First-principles data

* SrCa2NAs [P4/mmm]: DFT (r2SCAN) average electron effective mass 0.21 m0
* Mn6GaSn2Si3 [Cmmm]: DFT (PBEsol) first-shell Mn bond distance (max.) 2.781 Å
* ScInZnSe3 [Cmcm]: rev-vdW-DF2 volume per atom 24.3 Å³/atom
* CdZn3S4 [Amm2], -0.8% biaxial strain in the (001) plane: DFT (r2SCAN) calculated smallest direct gap 2.179 eV [experimental value: Cd0.25Zn0.75S (alloy, P63mc): band gap 3.2 eV (film, optical absorption)]
* RbAlBr6 [P1]: DFT (PBEsol) θD from the mean sound velocity 86.77 K
* Ga4Sn [C2/m]: DFT (r2SCAN) density of states within about 0.2 eV of the Fermi energy 0.293 states/eV per atom, polarization-averaged intraband plasma energy 6.890 eV, ρ0λ averaged over transport directions 12.45 10⁻¹⁶ Ω m²
* HfZrSiGeO8 [I-4m2]: DFT (PBEsol) (remark: doubtful) average electron effective mass 0.75 m0
* kesterite Cu2ZnSnS4, +3% uniaxial strain parallel to [001]: SevenNet-l3i5 (machine-learned potential) (remark: without LO-TO splitting) highest-frequency Γ mode without LO–TO splitting 313 cm^-1 [experimental value: unstrained Cu2ZnSnS4 (I-4): highest zone-centre phonon 352 cm⁻¹ (single crystal, polarised Raman scattering)]